Computed values

1. Ba3Mg2Bi3 (P-4m2), at 6 GPa: PET-OMat-S (machine-learned potential) mean atomic volume 32.7 Å^3/atom
2. A15 Zr3Sn (Pm-3n): PBE mean atomic volume 22.6 Å^3/atom [experiment: volume = 22.31 Å³/atom (diffraction)]
3. ZnPbCl6 (R-3): PBE mean atomic volume 25.8 Å^3/atom
4. Sn (Fm-3m): GFN1-xTB (tight binding) mean atomic volume 20.2 Å^3/atom [experiment: Sn (I41/amd): volume = 27.06 Å³/atom (298 K, diffraction)]
5. GaIn3TeSe3 (P3m1), under uniaxial strain of +2% in the [11-20] direction: PBE+D3(BJ) mean atomic volume 29.6 Å^3/atom
6. GeBi2Te4 (R-3m), under biaxial strain of -3% in the (0001) plane: GFN1-xTB (tight binding) mean atomic volume 27.7 Å^3/atom [experiment: unstrained GeBi2Te4 (R-3m): volume = 29.61 Å³/atom (diffraction)]
7. anatase TiO2 (I41/amd), under biaxial strain of +1.5% in the (001) plane: GFN1-xTB (tight binding) mean atomic volume 10.3 Å^3/atom [experiment: unstrained TiO2 (I41/amd): volume = 11.35 Å³/atom (298 K, diffraction)]
8. TiZr3O6Se2 (Pm): MACE-MPA-0+D3(BJ) (machine-learned potential) mean atomic volume 15.1 Å^3/atom
9. CsCl-type AuMg, 4 GPa: EAM (force field) mean atomic volume 18.4 Å^3/atom [experiment: AuMg (Pm-3m) at ambient pressure: volume = 17.48 Å³/atom (diffraction)]
10. SnTiSr2O6 (Fm-3m), under biaxial strain of -1% in the (001) plane: PBEsol mean atomic volume 12.4 Å^3/atom
11. MoW2Si6 (C222), under biaxial strain of -0.5% in the (001) plane: PBE mean atomic volume 13.6 Å^3/atom
12. Ti2Hf (C2/m), under uniaxial strain of +1.2% in the [001] direction: PET-OMat-S (machine-learned potential) mean atomic volume 19.2 Å^3/atom